Computed values

Cd$_2$Zn$_3$O$_5$ (R3m), in the Mg$_2$Zn$_3$O$_5$ lattice
functional: HSE06 hybrid DFT
calculated minimum direct band gap: 1.487 eV
measured: Cd0.4Zn0.6O (alloy, wurtzite, P63mc): optical gap = 2.95 eV (direct, electrodeposited polycrystalline film, optical transmission)

ZrTiGe$_2$O$_8$ (Immm), at 10 GPa
functional: DFT (PBEsol)
calculated minimum direct band gap: 1.533 eV

Bi2WO6 (Aea2), -2.25% uniaxial strain along [010]
functional: DFT (PBEsol)
remark: doubtful: two programs disagree under PBEsol
calculated minimum direct band gap: 1.931 eV

GaAl$_2$N$_3$ (P3m1), -2% biaxial strain parallel to (0001)
functional: DD-r²SCANH
calculated minimum direct band gap: 5.180 eV
measured: GaAl2N3 (alloy, P63mc): band gap = 4.87 eV (film, optical transmittance and reflectance)